First-principles data

* rock-salt RbI [Fm-3m, #225]: optB88-vdW a-axis length 7.312 angstrom [experiment: a = 7.342 Å (NaCl structure, 300 K)]
* NaMgF3 [Pnma, #62]: r2SCAN+D3 a-axis length 5.462 angstrom, lattice parameter b 7.584 angstrom, c lattice constant 5.289 angstrom [experiment: a = 5.489, b = 7.669, c = 5.362 Å (300 K, diffraction, on the paper's own axes)]
* Cs2MgSn3Se8 [P212121, #19]: r2SCAN+rVV10 a-axis length 7.930 angstrom, lattice parameter b 12.675 angstrom, c lattice constant 18.502 angstrom [experiment: a = 7.905, b = 12.766, c = 18.474 Å (293 K, diffraction, on the paper's own axes)]
* Nd2Te3 [Pnma, #62]: vdW-DF2 a-axis length 12.680 angstrom, lattice parameter b 4.553 angstrom, c lattice constant 12.542 angstrom [experiment: a = 12.186, b = 4.387, c = 11.869 Å (153 K, diffraction, on the paper's own axes)]
* Cs2HfF6 [P-3m1, #164]: revTPSS a-axis length 6.440 angstrom, c lattice constant 5.150 angstrom [experiment: a = 6.39, c = 5 Å (hexagonal, powder, X-ray diffraction card)]
* α-AgGaO2 [R-3m, #166]: MS2 a-axis length 2.983 angstrom, c lattice constant 18.619 angstrom [experiment: a = 2.989, c = 18.534 Å (3-layer polytype, powder)]
* cubic SiAs2: revPBE a-axis length 6.133 angstrom [experiment: a = 6.023 Å (diffraction)]
* K3SmAs2S8 [C2/c, #15]: r²SCAN a-axis length 10.456 angstrom, c lattice constant 8.907 angstrom, beta 117.00 °
* Ba2YGaTe5 [Cmc21, #36]: r2SCAN+rVV10 a-axis length 4.467 angstrom, lattice parameter b 20.160 angstrom, c lattice constant 14.149 angstrom [experiment: a = 4.441, b = 20.035, c = 14.053 Å (153 K, diffraction, on the paper's own axes)]
* MoBr3 [Pmmn]: LDA a-axis length 5.540 angstrom, lattice parameter b 11.293 angstrom, c lattice constant 6.569 angstrom [experiment: a = 6.06, b = 11.423, c = 6.595 Å (diffraction, on the paper's own axes)]
* Rb3Sb2Br9 [P-3m1, #164]: r2SCAN+D3 a-axis length 7.766 angstrom, c lattice constant 9.624 angstrom [experiment: a = 7.939, c = 9.718 Å (diffraction)]
* Gd3Ga5O12 garnet: PBE+D3 a-axis length 12.427 angstrom [experiment: a = 12.383 Å (cubic garnet, 300 K, powder XRD)]
* Hg3AsS4Cl [P63mc]: HSE06+D3 a-axis length 7.440 angstrom, c lattice constant 8.760 angstrom [experiment: a = 7.45, c = 9.022 Å (single crystal, 293 K, single-crystal X-ray diffraction)]
* rutile MnF2: vdW-DF-cx a-axis length 4.882 angstrom, c lattice constant 3.300 angstrom [experiment: a = 4.874 Å (tetragonal rutile type, quoted from earlier diffraction work)]
* kagome Fe3Sn2: r2SCAN+rVV10 a-axis length 5.315 angstrom, c lattice constant 19.768 angstrom [experiment: a = 5.344, c = 19.845 Å (rhombohedral)]
* beta-SeCl4: rVV10 a-axis length 16.260 angstrom, lattice parameter b 9.959 angstrom, c lattice constant 14.615 angstrom, beta 116.80 °